Formula  Space group  Case  Method  Remark  Result  lab value
HfTe2  P-3m1  +1.2% uniaxial strain along [0001]  LDA (VWN)  -  N(E) within ~0.2 eV of E$_{F}$ 0.313 states/eV per atom; mean Fermi velocity ⟨v$_{F}$⟩ 5.220 10⁵ m/s  -
W$_{3}$NbS$_{4}$Te$_{4}$  Pm  -  GGA-PBE  -  N(E) within ~0.4 eV of E$_{F}$ 0.352 states/eV per atom  -
Pt$_{5}$InAl  P4/mmm  -  PET-OMat-S (machine-learned potential)  -  ΔH$_{f}$ -0.48 eV/atom  -
Na2MoO4  Fd-3m  +1% uniaxial strain along [001]  GGA-PBEsol  without LO-TO splitting  top zone-centre optical mode 894 cm⁻¹  unstrained Na2MoO4 (cubic spinel, Fd-3m): highest zone-centre phonon 888 cm⁻¹ (powder, 300 K, Raman spectroscopy)
Ga4Al2N5P  P3m1  -  LAK  -  calculated E$_{gap}$ 0.00 eV  -
CuSbS2  C2/c  -  GGA-PBE  -  calculated minimum direct band gap 1.127 eV  CuSbS2 (phase not stated): smallest direct gap 1.69 eV (4 K, optical absorption)
GaNbCGe  P3m1  -  GGA-PBE  -  ΔH$_{f}$ 0.25 eV/atom  -
W$_{2}$Rh$_{3}$Co$_{3}$  Amm2  -  AM05  -  N(E) within ~0.2 eV of E$_{F}$ 0.825 states/eV per atom; near-E$_{F}$ spin polarization 1.18 %; maximum site-projected spin moment 0.306 μB  -
Cr$_{3}$MoO$_{12}$  Cmmm  -  PET-OMat-S (machine-learned potential)  without LO-TO splitting  top zone-centre optical mode 746 cm⁻¹  -
rock-salt NbC  Fm-3m  -  GGA-PBE  -  compression modulus 302 GPa  bulk modulus 300 GPa (room-temperature experiment of Brown et al. 1966)
MgCd$_{2}$ZnO$_{4}$  Cm  -  GGA-PBEsol  -  a 12.64 angstrom; unit cell dimension b 3.388 angstrom; c lattice constant 5.837 angstrom; mass density 5.664 g cm⁻³; ⟨d$_{NN}$⟩ 2.018 angstrom; conventional unit cell angle β 117.4 deg  -
Lu$_{6}$Co$_{2}$Al  Immm  -  GGA-PBE  -  a 9.048 angstrom; unit cell dimension b 9.260 angstrom; c lattice constant 9.730 angstrom  -
Mg$_{4}$ZnO$_{5}$  R-3m  -  r²SCAN  doubtful: it includes the strain energy of another functional's geometry  ΔH$_{f}$ -2.68 eV/atom  -
Li$_{2}$AgF$_{3}$  P-3m1  -  SevenNet-0 (machine-learned potential)  -  average volume per atom 10.6 A^3/atom  -
MgHgZn$_{4}$S$_{6}$  R3m  -  PET-OMat-S (machine-learned potential)  -  compression modulus 62 GPa  -
α-germanium(II) telluride  -  -  rVV10  -  Voigt–Reuss–Hill shear modulus 21.31 GPa; isotropic Young's modulus in the Voigt–Reuss–Hill (VRH) scheme 52.71 GPa; elastic modulus C$_{11}$ 82.23 GPa; elastic modulus C$_{12}$ 19.39 GPa; elastic modulus C$_{13}$ 20.31 GPa  shear modulus 20 GPa (resonant ultrasound spectroscopy at room temperature), Young's modulus 58.5 GPa (rhombohedral, ceramic, 300 K, derived from ultrasonic sound velocities)